Q: What does WC give for trigonal CdTiNSb (P3m1)?
A: The theoretical bandgap is 0.4 eV.

Q: What does revPBE give for rhombohedral NiFeO$_{3}$ (R32)?
A: The V/N is 10 Å³/atom.

Q: What does DFT-PBEsol give for a sheet of BiSbTe3?
A: The average electron effective mass is 0.09 m_0.

Task: estimate the DFT-PBE result for hexagonal LaAgCu (P$\bar{6}$m2).
Answer: unit cell dimension a 4.580 Å, length of lattice vector c 3.837 Å, calculated density 7.392 g/cm³ and nearest-neighbor distance averaged over all atoms 2.852 Å

Task: estimate the PET-OMat-S (machine-learned potential) result for orthorhombic GeHf$_{2}$O$_{6}$ (C222) (ε$_{biax}$ = +1.5% in the (100) plane, all other strains zero).
Answer: ΔE vs. the undeformed cell 5.179 meV/atom and mean in-plane stress σ$_{∥}$ (positive = tensile) 2.454 GPa

Q: What does DFT-PBEsol give for a sheet of AlSe (uniaxially strained by +1.5% along a shortest lattice vector, transverse dimensions unchanged)?
A: The theoretical bandgap is 1.5 eV.

Q: What does rev-vdW-DF2 give for orthorhombic BN (Fmm2) (under uniaxial strain of +1% in the [010] direction)?
A: The unit cell dimension a is 2.512 Å, the unit-cell parameter b is 6.623 Å, the length of lattice vector c is 4.345 Å, the calculated density is 2.280 g/cm³, the nearest-neighbor distance averaged over all atoms is 1.449 Å and the shortest N–neighbor distance in the first coordination shell is 1.449 Å.
Measurements on unstrained BN (phase not stated) find a density of 2.27 g/cm³ (ceramic).

Task: estimate the DFT-PBEsol result for PrBi2O4I (P4/mmm) (at 8 GPa).
Answer: net spin moment 0.2 μB per atom

Task: estimate the LDA (VWN) result for Pb3Se2Te (P-3m1) (-1.5% biaxial strain in the (0001) plane) (remark: doubtful: the gap is so narrow that the bands may be crossed or inverted).
Answer: theoretical bandgap 0.1 eV

Task: estimate the GFN1-xTB (tight binding) result for a sheet of WMoS4 (-0.5% biaxial strain in its plane) (remark: doubtful).
Answer: directional harmonic mean hole mass ⟨1/m$_{h}$*⟩⁻¹ 1.261 m_0

Q: What does DFT-PBEsol give for a sheet of MoSeTe?
A: The softest optical mode frequency at q = 0 (negative if unstable) is 137.6 cm⁻¹.

Task: estimate the PBE+U result for hexagonal Gd$_{3}$Ni$_{2}$CuPb$_{12}$ (P$\bar{6}$2m).
Answer: unit cell dimension a 11.66 Å and length of lattice vector c 4.171 Å

Task: estimate the DFT-PBE result for hexagonal CsLiO (P6$_{3}$/mmc).
Answer: theoretical minimum direct band gap 2.014 eV

Task: estimate the DFT-PBEsol result for alpha-MoSi$_{2}$ (I4/mmm) (3 GPa) (remark: without LO-TO splitting).
Answer: maximum zone-center phonon frequency (no LO-TO splitting) 445 cm⁻¹
Experiment gives MoSi2 (I4/mmm) at ambient pressure a highest zone-centre phonon of 440 cm⁻¹ (Raman scattering).

Task: estimate the DFT-PBE result for triclinic ordered ZnSi$_{0.25}$Ge$_{0.75}$N$_{2}$ (P1).
Answer: ΔE$_{f}$ -0.2 eV atom⁻¹

Q: What does DFT-r2SCAN give for orthorhombic In$_{3}$BSb$_{2}$P$_{2}$ (Cmm2) (3 GPa) (remark: doubtful)?
A: The density of states N(E) averaged over approximately E$_{F}$ ± 0.2 eV is 0.049 states/eV per atom.

Q: What does optB88-vdW give for tetragonal CoPtSi$_{4}$ (P4/mmm)?
A: The density of states N(E) averaged over approximately E$_{F}$ ± 0.2 eV is 0.225 states/eV per atom.

Task: estimate the DFT-PBEsol result for AlCu (P4/mmm) (+1% biaxial strain in the (110) plane).
Answer: theoretical bandgap 0.0 eV
As measured, unstrained AlCu (body-centered orthorhombic) has a band gap of 0 eV (metallic, no gap).

Q: What does MACE-MPA-0 (machine-learned potential) give for trigonal ordered MoS$_{0.5}$Se$_{1.5}$ (P3m1) (remark: doubtful: it includes the strain energy of another functional's geometry)?
A: The ΔE$_{f}$ is -0.7 eV atom⁻¹.

Q: What does rev-vdW-DF2 give for monoclinic NiN$_{6}$H$_{12}$O$_{4}$ (C2/m) (under uniaxial strain of +2.4% in the [010] direction) (remark: doubtful)?
A: The directional harmonic mean hole mass ⟨1/m$_{h}$*⟩⁻¹ is 4.868 m_0.

Task: estimate the DFT-PBEsol result for a sheet of Sb2S3 (+2% uniaxial strain in its plane, at right angles to a shortest lattice vector, other dimensions held).
Answer: ΔE vs. the undeformed cell 0.232 meV/atom and 2D uniaxial stress σ (positive in tension) 0.260 N/m

Task: estimate the Stillinger-Weber (force field) result for CdHgSSe (Pmm2) (+2.4% biaxial strain in the (001) plane).
Answer: V/N 27 Å³/atom

Q: What does DFT-PBEsol give for tetragonal NbZrO$_{4}$ (P$\bar{4}$m2)?
A: The C$_{33}$ is 312.6 GPa, the C$_{44}$ is 33.54 GPa, the Poisson's ratio (Hill) is 0.336, the polycrystalline longitudinal sound velocity is 6.882 km/s, the transverse sound velocity v$_{t}$ of the polycrystalline aggregate is 3.421 km/s and the Debye temperature (elastic) is 519.0 K.

Q: What does Tersoff (force field) give for monoclinic SiO$_{2}$ (C2/c) (under uniaxial strain of -1.5% in the [100] direction)?
A: The ΔE vs. the undeformed cell is 0.731 meV/atom and the uniaxial stress σ (positive in tension) is -0.846 GPa.

Task: estimate the PBE0@PBE result for a sheet of ordered W$_{0.5}$Mo$_{0.5}$S$_{1.5}$Se$_{0.5}$ (uniaxial strain of +1.6% in the sheet plane, transverse to the shortest primitive vector).
Answer: theoretical minimum direct band gap 2.777 eV

Task: estimate the MACE-MPA-0 (machine-learned potential) result for tetragonal ordered PtIn$_{1.5}$Ga$_{0.5}$ (P$\bar{4}$m2).
Answer: bulk modulus B$_{0}$ 84 GPa

Q: What does optB86b-vdW give for Ru11Rh (Amm2)?
A: The density of states N(E) averaged over approximately E$_{F}$ ± 0.4 eV is 0.847 states/eV per atom.

Task: estimate the DFT-PBEsol result for cubic PbTiO$_{3}$ (Pm$\bar{3}$m).
Answer: directional harmonic mean hole mass ⟨1/m$_{h}$*⟩⁻¹ 0.415 m_0

Task: estimate the DFT (LDA) result for zinc-blende AlP.
Answer: theoretical bandgap 1.5 eV
When it is measured, the band gap is 2.49 eV (300 K, indirect).

Q: What does r²SCANh+D4 give for monoclinic ordered CuIn$_{0.5}$Ga$_{0.5}$O$_{2}$ (C2/m) (under uniaxial strain of -2% in the [001] direction)?
A: The theoretical minimum direct band gap is 1.835 eV.

Q: What does DFT-r2SCAN give for Zr2MoRu3Si3 (Amm2) (+1.5% biaxial strain in the (001) plane)?
A: The density of states N(E) averaged over approximately E$_{F}$ ± 0.2 eV is 0.581 states/eV per atom, the ΔE vs. the undeformed cell is 7.530 meV/atom and the mean in-plane stress σ$_{∥}$ (positive = tensile) is 5.127 GPa.

Q: What does DFT (LDA) give for Ta3NbN4 (Cm)?
A: The density of states N(E) averaged over approximately E$_{F}$ ± 0.4 eV is 0.176 states/eV per atom.